In the lab, LiI (Fm-3m) shows a highest zone-centre phonon of 144 cm⁻¹ (film, far-infrared transmission).
Task: estimate the RPBE result for LiI (Fm-3m) (remark: without LO-TO splitting).
Answer: highest Γ-point phonon frequency 79 cm^-1